Within BLYP, InAlPAs [Pmm2, No. 25] is found to have a volume of 26 Å³/atom.
Within rigid-ion Morse (force field), SnSi2O6 [C2/c] is found to have a volume of 12 Å³/atom.
Within r²SCAN, LaBi2AlO6 [Pmn21, No. 31] is found to have a volume of 15 Å³/atom.
InGa3Se3S [P3m1, No. 156] (at 3 GPa) was studied in MACE-MPA-0+D3(BJ) (machine-learned potential), where its volume equals 23 Å³/atom.
BaBiO2Cl [Cmcm, No. 63] (+2% biaxial strain in the (001) plane) was studied in PET-OMat-S (machine-learned potential), where its volume equals 24 Å³/atom.
enargite (Cu3AsS4) (+0.5% biaxial strain in the (001) plane) was studied in GGA-PBE, where its volume equals 19 Å³/atom. Experimentally, unstrained Cu3AsS4 (Pmn21) has a volume of 18.27 Å³/atom (diffraction).
Within LDA, Hg2BiBr [R-3m] (at 2 GPa) is found to have a volume of 27 Å³/atom.
LiBiS3 [R-3c] was studied in GGA-PBEsol, where its volume equals 22 Å³/atom.
In2AlP2As [P3m1, No. 156] was studied in GFN1-xTB (tight binding), where its volume equals 25 Å³/atom.
NbO2 [I41/amd, No. 141] (-1.5% biaxial strain in the (001) plane) was studied in SevenNet-l3i5 (machine-learned potential), where its volume equals 12 Å³/atom. Experiment gives unstrained NbO2 (I41/a) a volume of 11.71 Å³/atom (diffraction).
Within MACE-MPA-0+D3(BJ) (machine-learned potential), GeSiO4 [Cmmm, No. 65] (+2% uniaxial strain along [100]) is found to have a volume of 9 Å³/atom.
Within MACE-MPA-0 (machine-learned potential), CsRbHfF6 [P3m1, No. 156] (+3% uniaxial strain along [11-20]) is found to have a volume of 20 Å³/atom.
Be2NiZnAl2 [Pm, No. 6] (at 12 GPa) was studied in PET-OMAD-S (machine-learned potential), where its volume equals 12 Å³/atom.
In3GaTe4 [I422, No. 97] (+1.5% biaxial strain in the (001) plane) was studied in GGA-PBEsol, where its volume equals 30 Å³/atom.
MgZrAgTl [F-43m, No. 216] was studied in GGA-PBEsol, where its volume equals 20 Å³/atom.
Within PET-OMAD-S+D3(BJ) (machine-learned potential), In6PAs4Sb [Pm] (-2% biaxial strain in the (001) plane) is found to have a volume of 27 Å³/atom.
Na2S [P63/mmc, No. 194] (at 4 GPa) was studied in LDA, where its volume equals 17 Å³/atom. Measurements on Na2S (Fm-3m) at ambient pressure find a volume of 23.39 Å³/atom (diffraction).
MoSnSe4 [Imma, No. 74] was studied in GGA-PBE, where its volume equals 27 Å³/atom.
GaAl2N3 [P3m1] (+1.5% biaxial strain in the (10-10) plane) was studied in GGA-PBE, where its volume equals 11 Å³/atom.
Within rev-vdW-DF2, high quartz (SiO2) is found to have a volume of 14 Å³/atom. As measured, it has a volume of 13.23 Å³/atom (diffraction).
Within PET-OMat-S (machine-learned potential), FeCoNi [Imm2] is found to have a volume of 11 Å³/atom.
Within r²SCAN, NiAs-type BaO [P63/mmc, No. 194] (-1% biaxial strain in the (0001) plane) is found to have a volume of 20 Å³/atom.
MgSn2GeO4 [Cm, No. 8] (at 1 GPa) was studied in rev-vdW-DF2, where its volume equals 15 Å³/atom.
Y4Cr3O12 [R-3, No. 148] was studied in PBE+U, where its volume equals 11 Å³/atom.